Computed values

SevenNet-l3i5 (machine-learned potential) predicts that BaFeCoP2 in C2 has a mean atomic volume of 18.0 A^3/atom.
PET-OMAD-S (machine-learned potential) predicts that 3R-YCuO2 (+2.4% equibiaxial strain in (10-10)) has a mean atomic volume of 15.5 A^3/atom.
PBEsol predicts that BeZnTe2 in Pm (Pm order with 58% unlike pairs) has a mean atomic volume of 24.8 A^3/atom.
HSE06 predicts that Be2Cd3SSe4 in I-4m2 (+1.5% equibiaxial strain in (001)) has a mean atomic volume of 23.3 A^3/atom.
PET-OMat-S (machine-learned potential) gives Li2NiBr5 in Cm (-0.8% biaxial strain in the (010) plane) a mean atomic volume of 26.4 A^3/atom.
PBEsol gives CsNaBr2 in P4/nmm (-1.5% equibiaxial strain in (001)) a mean atomic volume of 36.6 A^3/atom.
rev-vdW-DF2 predicts that TaPtSe4 in P-3m1 (ordered P-3m1 structure with 0% unlike-atom pairs) has a mean atomic volume of 22.2 A^3/atom.
TM predicts that CuGa2PS2 in I-4m2 has a mean atomic volume of 19.0 A^3/atom.
r2SCAN predicts that Ga3In3As4Sb2 in P3m1 has a mean atomic volume of 27.8 A^3/atom.
PBEsol predicts that Pr2Zr2O5S2 in I4/mmm has a mean atomic volume of 17.0 A^3/atom.
As measured, unstrained CrSi (P213) has a volume of 12.33 Å³/atom (diffraction). PBEsol gives CrSi in P213 (-1.5% equibiaxial strain in (110)) a mean atomic volume of 11.5 A^3/atom.
PET-OMat-S (machine-learned potential) predicts that UWB4 in Cmmm (+1% biaxial strain in the (001) plane) has a mean atomic volume of 10.6 A^3/atom.
r2SCAN gives SnPb3STe3 in P3m1 a mean atomic volume of 40.7 A^3/atom.
PET-OMAD-S+D3(BJ) (machine-learned potential) predicts that GaB3N4 in Imm2 has a mean atomic volume of 10.4 A^3/atom.
MACE-MPA-0 (machine-learned potential) gives Pt5Ni2 in I4/mmm a mean atomic volume of 14.5 A^3/atom.
PET-OMat-S (machine-learned potential) gives Cd2PbSiBi4 in I-42m a mean atomic volume of 38.2 A^3/atom.
PBEsol gives Pt2PdMn3 in P3m1 (ferromagnetic order) a mean atomic volume of 13.8 A^3/atom.
PBEsol gives AuMnO2 in R-3m a mean atomic volume of 12.1 A^3/atom.
In experiments on SnS (Pnma), the volume is 24.31 Å³/atom (diffraction). r2SCAN+rVV10 predicts that SnS in P4/nmm (started as Cmce) has a mean atomic volume of 25.2 A^3/atom.
PET-MAD-S 1.6+D3(BJ) (machine-learned potential) predicts that C2H3P in Cmc21 has a mean atomic volume of 12.9 A^3/atom.
Measurements on LuRbO2 (R-3m) find a volume of 15.98 Å³/atom (diffraction). r2SCAN gives LuRbO2 in R-3m a mean atomic volume of 18.6 A^3/atom.
r2SCAN+D3(BJ) predicts that Au4Ag2Cd3 in C2/m (-1.6% equibiaxial strain in (010)) has a mean atomic volume of 18.1 A^3/atom.
As measured, unstrained Fe (Im-3m) has a volume of 11.78 Å³/atom (298 K, diffraction). EAM (force field) gives bcc Fe in Im-3m (uniaxial [111] strain of -1.6%) a mean atomic volume of 11.5 A^3/atom.
PBEsol predicts that Mn2Fe2Ge2N in C2/m has a mean atomic volume of 10.9 A^3/atom.